Calculated properties

| Formula | Space group | Case | Method | Remark | Calculated band gap [eV] | measured |
|---|---|---|---|---|---|---|
| paraguanajuatite (Bi2Se3) | - | - | LDA | doubtful: the gap is so narrow that the bands may be crossed or inverted | 0.09 | band gap 0.27 eV (tetradymite, 298 K) |
| (100)-oriented ordered Hf0.5Zr0.5O2 surface | I-4m2, #119 | 4.0 Å film | PBEsol | - | 4.50 | - |
| (100)-oriented Si2CGe surface | Pmn21, #31 | 6.8 Å film | PBEsol | - | 0.34 | - |
| zinc-blende GaAs | F-43m | (110) surface, 12.2 Å film | MS2 | - | 1.11 | bulk GaAs (F-43m): band gap 1.4 eV (300 K) |
| (110)-oriented IrTiSi2 surface | Pmc21, #26 | 8.9 Å film | r2SCAN | - | 0.00 | - |
| 2H-PbI2 | P-3m1, #164 | ultrathin sheet, 3 layers | PBE0@PBE | - | 3.75 | bulk PbI2 (P-3m1): band gap 2.53 eV (low temperature, exciton energy plus binding energy, exciton spectroscopy) |
| SnSe2 | Fdd2 | - | PBE0 | - | 2.67 | SnSe2 (phase not stated): band gap 1.0 eV (single crystal, indirect) |
| PdPtRb4C4 | P-3m1, #164 | - | PBE0@PBE | - | 3.04 | - |
| GaVAl6O12 | R3, #146 | - | AM05 | - | 0.00 | - |
| TaW2 | Fmmm | (010) surface, 9.2 Å film | PBE | - | 0.00 | - |
| NbLiO3 | - | (0001) surface slab, about 9 Å thick, with Na for the outermost Li | HSE06@PBE | - | 5.53 | - |
| Ge3Hf2SiN8 | C2, #5 | - | HSE06@PBE | - | 4.35 | - |
| CdTeMoO6 | P-421m, #113 | ultrathin sheet, 2 layers | PBE | - | 3.19 | bulk CdTeMoO6 (tetragonal, P-421m): band gap 3.59 eV |
| SnSiO4 | C2221 | - | PBE0@PBE | - | 5.61 | - |
| alpha-GeSe | - | ultrathin sheet, 2 layers | HSE06@PBE | - | 1.45 | GeSe (Pnma): band gap 1.26 eV (nanostructure, 4 layers, diffuse reflectance) |
| Sn2Pb3Se3S2 | Cm, #8 | - | HSE06 | - | 0.59 | - |
| alpha-GeTe | R3m, #160 | - | PBEsol | - | 0.56 | optical gap 0.8 eV (crystalline, approximate absorption edge, probably Burstein-shifted above the true gap) |
| (10-10)-oriented Mo2AlKO8 surface | P-3m1, #164 | 9.7 Å film | HSE06@PBE | - | 2.12 | - |
| Ti2PbCaO6 | I-42m, #121 | - | RPBE | - | 1.93 | - |
| VSi2 | - | (001) surface slab, about 10 Å thick, with Ta for the outermost V | rVV10 | - | 0.00 | - |
| Co2Al3 | C2/m | (100) surface, 14.8 Å film | r2SCAN | - | 0.00 | - |
| ordered SnS1.5Se0.5 | Pmc21, #26 | ultrathin sheet, 2 layers | optB88-vdW | - | 0.82 | - |
| Pt2SnSSe5 | Cm, #8 | - | PBE+D3(BJ) | - | 0.00 | - |
| galena (PbS) | Fm-3m | - | HSE06 | - | 0.96 | band gap 0.4 eV (298 K) |
| (11-20)-oriented ordered Cd0.2Zn0.8Te surface | R3m, #160 | 6.5 Å film | PBEsol | - | 1.49 | - |
| ordered Hg0.8Zn0.2Se | R3m, #160 | - | PBEsol | - | 0.00 | - |
| SnGa2MgN4 | Pm, #6 | - | HSE06@PBE | - | 2.15 | - |
| (100)-oriented AlNO4 surface | P21, #4 | 3.9 Å film | PBEsol | - | 5.15 | - |
| (001)-oriented ordered Hf0.5Ti0.5O2 surface | P2/c, #13 | 7.7 Å film | HSEsol | - | 3.88 | Hf0.5Ti0.5O2 (orthorhombic, Pbcn): optical gap 3.42 eV (film, annealed, indirect allowed transition, XPS Hf:Ti 0.38:0.62, optical absorption) |
| half-Heusler NiLuSb | F-43m, #216 | - | HSE06 | - | 0.39 | - |
| TiScN2 | Pmmn, #59 | - | LDA | - | 0.00 | - |
| CuNi3 | - | (111) film, about 8 Å thick, with Pt for the outermost Cu | PBE | - | 0.00 | - |